DFT results

Q: What does r2SCAN+rVV10 give for a substitutional Co impurity at the Ni site in FeNiSe₄ (space group C2/m, no. 12) (site fraction 1/6)?
A: The cell length a is 12.07 Å, the unit-cell parameter b is 3.525 Å, the lattice parameter c is 6.136 Å, the average distance from the dopant site to its 6 nearest neighbors is 2.368 Å and the ΔV_atom/V_atom is 0.543 %.

Task: estimate the PBEsol result for a substitutional Mn impurity at the Ni site (site 2 of 2) in CoPt₄Ni₂Cu (space group P4mm, no. 99) (x_Mn = 25%).
Answer: cell length a 2.694 Å, lattice parameter c 14.42 Å, average distance from the dopant site to its 12 nearest neighbors 2.645 Å and ΔV_atom/V_atom 0.752 %

Task: estimate the r2SCAN result for a substitutional Y impurity at the La site in LaCo₂BP (space group I4mm, no. 107) (site fraction 1/5).
Answer: cell length a 3.641 Å, lattice parameter c 10.72 Å, average distance from the dopant site to its 22 nearest neighbors 3.280 Å and ΔV_atom/V_atom -1.879 %

Q: What does r2SCAN+D3(BJ) give for a substitutional Sb impurity at the Te site (site 1 of 4) in Te₂Br (space group Pnma, no. 62) (site fraction 1/32)?
A: The cell length a is 14.84 Å, the unit-cell parameter b is 4.020 Å, the lattice parameter c is 13.34 Å, the average distance from the dopant site to its 4 nearest neighbors is 2.910 Å and the ΔV_atom/V_atom is -1.199 %.

Q: What does r2SCAN give for SiGe₃N₄O₂ (space group P1, no. 1)?
A: The cell length a is 5.055 Å, the unit-cell parameter b is 5.422 Å and the lattice parameter c is 5.429 Å.

Task: estimate the r2SCAN result for a substitutional Sb impurity at the Fe site in FePt₃ (space group P4/mmm, no. 123) (site fraction 1/8).
Answer: cell length a 3.915 Å, lattice parameter c 3.886 Å, average distance from the dopant site to its 12 nearest neighbors 2.814 Å and ΔV_atom/V_atom 1.665 %

Task: estimate the r2SCAN result for a substitutional B impurity at the Si site in orthorhombic MgSiN₂ (space group Pna2₁, no. 33) (site fraction 1/8).
Answer: cell length a 5.239 Å, unit-cell parameter b 6.423 Å, lattice parameter c 4.943 Å, average distance from the dopant site to its 4 nearest neighbors 1.611 Å and ΔV_atom/V_atom -1.920 %

Q: What does r2SCAN give for Ga₃Al₂As₃Sb₂ (space group Imm2, no. 44)?
A: The cell length a is 4.151 Å, the unit-cell parameter b is 4.152 Å and the lattice parameter c is 29.24 Å.

Q: What does rVV10 give for a substitutional Bi impurity at the Ta site (site 1 of 2) in Ta₂CrSe₄Te₂ (space group P3m1, no. 156) (site fraction 1/8)?
A: The cell length a is 3.603 Å, the lattice parameter c is 20.39 Å and the average distance from the dopant site to its 6 nearest neighbors is 2.883 Å.

Task: estimate the r2SCAN result for a substitutional Ca impurity at the Zn site in ZnAl₂O₄ spinel (space group Fd3̄m, no. 227) (site fraction 1/8).
Answer: cell length a 8.126 Å, average distance from the dopant site to its 4 nearest neighbors 2.102 Å and ΔV_atom/V_atom 1.741 %

Q: What does r2SCAN give for Cr substituting for Si in TiSi2 (space group P3212) (1 in 18)?
A: The cell length a is 4.703 Å, the lattice parameter c is 6.574 Å, the average distance from the dopant site to its 10 nearest neighbors is 2.647 Å and the ΔV_atom/V_atom is 0.007 %.

Task: estimate the r2SCAN result for KVS₂O₈ (space group C2/m, no. 12).
Answer: cell length a 8.214 Å, unit-cell parameter b 5.162 Å and lattice parameter c 7.838 Å

Experiment gives BaCoP2O7 (P-1) a = 5.323 Å (diffraction, on the paper's own axes).
Q: What does HSE06 give for BaCoP₂O₇ (space group P1̄, no. 2)?
A: The cell length a is 5.334 Å, the unit-cell parameter b is 7.479 Å and the lattice parameter c is 7.609 Å.

Task: estimate the r2SCAN result for a substitutional Sb impurity at the Po site in NaLiPo (space group P4/nmm, no. 129) (site fraction 1/8).
Answer: cell length a 4.584 Å, lattice parameter c 7.657 Å, average distance from the dopant site to its 9 nearest neighbors 3.092 Å and ΔV_atom/V_atom -0.956 %

Task: estimate the PBEsol result for a substitutional S impurity at the Se site in AgCu₂MnSe₄ (space group I4̄2m, no. 121) (x_S = 25%).
Answer: cell length a 5.544 Å, lattice parameter c 10.52 Å, average distance from the dopant site to its 4 nearest neighbors 2.261 Å and ΔV_atom/V_atom -4.041 %

Task: estimate the r2SCAN result for Mg2Ga2Al3 (space group C2/m).
Answer: cell length a 9.485 Å, unit-cell parameter b 4.027 Å and lattice parameter c 6.685 Å